First-principles data

Experimentally, ScTe (P63/mmc) has a volume of 24.71 Å³/atom (293 K, diffraction). We ran r2SCAN+rVV10 on ScTe in P63/mmc and found that its average volume per atom is 25 Å3/atom. When monoclinic Na3Co2SbO6 in C2/m is calculated with r2SCAN+U, the average volume per atom is 11 Å3/atom. When tetragonal TlNiS in P4/nmm is calculated with r2SCAN, the average volume per atom is 20 Å3/atom. As measured, Fe3Sn (P63/mmc) has a volume of 13.98 Å³/atom (diffraction). We ran r2SCAN on orthorhombic Fe3Sn in Pmmn and found that its average volume per atom is 14 Å3/atom. When tetragonal SrRh2Si2 in I4/mmm is calculated with r2SCAN, the average volume per atom is 18 Å3/atom. We ran HSE06 on CaTaO2N in Pmc21 and found that its average volume per atom is 12 Å3/atom. When tetragonal Mn3FeCo4 in P4/mmm is calculated with OFR2, the average volume per atom is 11 Å3/atom. We ran r2SCAN+U on triclinic Fe9Ti7O24 in P1 and found that its average volume per atom is 11 Å3/atom. When orthorhombic Cu2HgSiTe2Se2 in Fmm2 is calculated with r2SCAN+rVV10, the average volume per atom is 25 Å3/atom. We ran r2SCAN on monoclinic Na5InS4 in P21/m and found that its average volume per atom is 23 Å3/atom. We ran r2SCAN on RuNbO4 in Cmmm and found that its average volume per atom is 11 Å3/atom. When triclinic La11Au12ZnBi16 in P1 is calculated with HSEsol, the average volume per atom is 27 Å3/atom.